rVV10 predicts that CBr2Se4 [No. 33] (P = 1.5 GPa) has a wavenumber of the lowest-lying optical phonon at the Brillouin zone centre (negative if imaginary) of 19.26 cm^-1.
MS-PBEl gives V4Ta3Hf [No. 65] (in the HfTa3Nb4 lattice) an electronic density of states near the Fermi level (within about 0.2 eV) of 1.903 states/eV per atom.
PET-OMat-S (machine-learned potential) gives Ge3SiC2 [No. 8] (remark: without LO-TO splitting) an ω_max(Γ) of 938 cm^-1.
DFT-HSE06 predicts that YLuN2 [P-3m1] (at 8 GPa) has a calculated minimum vertical band gap of 1.451 eV and a median photon energy of the optical transitions of 4.956 eV.
rev-vdW-DF2 gives Pt4S3Se3Te2 [No. 8] an electronic density of states near the Fermi level (within about 0.4 eV) of 0.357 states/eV per atom.
TM gives TiKTe2 [No. 160] a heat of formation of -0.88 eV per atom.
GLLB-SC predicts that Cd3Pb2Se3TeS [Cm] has a calculated electronic band gap of 2.38 eV.
DFT-r2SCAN gives Al2AgCuS3Te [No. 1] (P1 ordered phase, 50% dissimilar pairs) an energy difference ΔE with respect to the P1 arrangement having 67% dissimilar-atom pairs of 51.92 meV per atom.
PET-OMat-S (machine-learned potential) predicts that Li8Pt [No. 139] has a wavenumber of the lowest-lying optical phonon at the Brillouin zone centre (negative if imaginary) of 120.7 cm^-1.
PET-OMat-S (machine-learned potential) predicts that Ti2Sb2TeSe [No. 44] has a heat of formation of -0.54 eV per atom.
PET-MAD-S 1.6 (machine-learned potential) gives Y3AsS [No. 11] a V/N of 25.2 Å^3/atom.
mBEEF gives CuSiO3 [Pmma] (-2.4% biaxial strain in the (001) plane, other dimensions held) (remark: not the ground state; doubtful) a direction-averaged hole mass mh (harmonic mean) of 2.018 m_e.
PET-OMAD-S (machine-learned potential) gives MoMg3N3 [No. 63] a compression modulus of 123 GPa.
WC gives SnAl2ZnN4 [No. 8] a direction-averaged hole mass mh (harmonic mean) of 0.542 m_e.
DFT-r2SCAN predicts that Ga3S4 [No. 12] has a V/N of 18.6 Å^3/atom.
rMS-RPBEl predicts that PdTe2 [No. 205] (P = 4 GPa) has a V/N of 22.9 Å^3/atom. In experiments on PdTe2 (P-3m1) at ambient pressure, the volume is 23.90 Å³/atom (113 K, diffraction).
HSE06+D3 gives NaTlBr2Cl2 [Cm] a V/N of 29.1 Å^3/atom.
DFT (LDA) predicts that NbCu [No. 221] (remark: without LO-TO splitting) has an ω_max(Γ) of 173 cm^-1.
DFT-PBEsol gives ZnAgZr6 [No. 200] a heat of formation of -0.11 eV per atom.
rVV10 gives C6H12N2PdS4 [No. 2] a direction-averaged hole mass mh (harmonic mean) of 2.383 m_e.
DFT-r2SCAN predicts that SnCaS2 [No. 166] has a ΔE relative to the P4/mmm configuration of 44.69 meV per atom.
HSE06+D3(BJ) predicts that NbSnS2Se2 [C2/m] has a V/N of 21.9 Å^3/atom.
vdW-DF2 gives Sn2Te2Se [No. 36] an electronic density of states near the Fermi level (within about 0.2 eV) of 0.543 states/eV per atom.
DFT-HSE06 gives HgLi2GeS3Se [No. 8] a conduction-band effective mass of 0.22 m_e.
DFT-r2SCAN gives CrBaF6 [No. 225] (120° spin spiral) a net magnetization of 0.00 μ_B/atom.
DFT-r2SCAN gives Zn3Cu2MgO6 [No. 157] a cell length a of 5.537 angstrom, a c of 5.290 angstrom, a theoretical density of 5.244 g/cm³ and a mean NN distance of 1.953 angstrom.
DFT-r2SCAN gives NbTa3N4 [No. 44] (+1% equibiaxial strain in (010)) a cell length a of 2.973 angstrom, a b lattice parameter of 11.50 angstrom, a c of 5.150 angstrom, a theoretical density of 13.04 g/cm³, a mean NN distance of 2.234 angstrom and a minimum distance from Nb to its nearest neighbors of 2.247 angstrom.
DFT-r2SCAN predicts that Fe2Ni7 [P-62m] (-1.2% biaxial strain in the (10-10) plane) has a c of 2.417 angstrom, a theoretical density of 9.011 g/cm³, a mean NN distance of 2.371 angstrom, a minimum distance from Fe to its nearest neighbors of 2.338 angstrom, a distance from iron to the furthest atom in its first coordination sphere of 2.506 angstrom and a perpendicular strain ε⊥ along the (10-10) normal of 0.952 %.
DFT-HSE06 gives V4ZnC2As [P-6m2] (+0.75% uniaxial strain along [11-20]) a calculated electronic band gap of 0.00 eV.
SevenNet-l3i5 (machine-learned potential) gives Sc6Lu2SbAs7 [No. 44] a wavenumber of the lowest-lying optical phonon at the Brillouin zone centre (negative if imaginary) of 67.31 cm^-1.
DFT-HSE06 predicts that Cu3N [Pm-3m] has a compression modulus of 117 GPa. When it is measured, the bulk modulus is 114 GPa (powder, synchrotron X-ray diffraction in a diamond anvil cell).
DFT-PBEsol predicts that Ge4P5N3 [No. 146] has an electronic density of states near the Fermi level (within about 0.4 eV) of 0.208 states/eV per atom.